Simulation summary

GdAlO3 perovskite in Pnma | HSE06+D3 | total (electronic + ionic) dielectric constant 17.6; vs lab value: static permittivity 19.5
C15 TaV2 in Fd-3m | r²SCAN0 | elastic tensor component C33 312 GPa | elastic tensor component C44 97.1 GPa | elastic tensor component C66 97.1 GPa
La₃CuGeSe₇ in P6₃, No. 173 | MS2 | atomic volume 25.5 Å3/atom; vs lab value: volume 25.46 Å³/atom (diffraction)
Ba₃GeS₅ in Pnma, No. 62, lattice parameters and atomic positions from r2SCAN+rVV10 | PBE0 | calculated smallest direct gap 3.99 eV; vs lab value: band gap 3.0 eV (orthorhombic, single crystal)
tetragonal dimanganese antimonide in P4/nmm, No. 129 | RPBE | atomic volume 17.6 Å3/atom; vs lab value: volume 18.17 Å³/atom (diffraction)
defect chalcopyrite mercury thiogallate | LDA | atomic volume 21.4 Å3/atom; vs lab value: volume 22.21 Å³/atom (diffraction)
Cr3B4 in Immm | r²SCAN0 | atomic volume 8.7 Å3/atom; vs lab value: volume 8.20 Å³/atom (diffraction)
AlB2-type chromium diboride | vdW-DF2 | longitudinal sound speed 9.30 km/s | shear wave velocity 5.64 km/s | Debye temperature (ΘD) 916 K; vs lab value: Debye temperature 545 K (calorimetric, low-temperature specific heat)
cubic aluminum phosphide | RPBE | G_iso 46.8 GPa | polycrystalline elastic modulus E 117 GPa | polycrystalline Poisson's ratio ν 0.252 | elastic tensor component C11 122 GPa | elastic tensor component C12 57.2 GPa | elastic tensor component C13 57.2 GPa
Cs₂ZnGe₃Se₈ in P2₁2₁2₁, No. 19 | PBEsol | ΔEf -0.63 eV per atom
gillespite (BaFeSi₄O₁₀) | LDA | elastic tensor component C33 98.5 GPa | elastic tensor component C44 20.6 GPa | elastic tensor component C66 44.6 GPa
CaZn₂P₂ in P3̄m1, No. 164 | revPBE+D3 | atomic volume 18.1 Å3/atom; vs lab value: volume 19.31 Å³/atom (diffraction)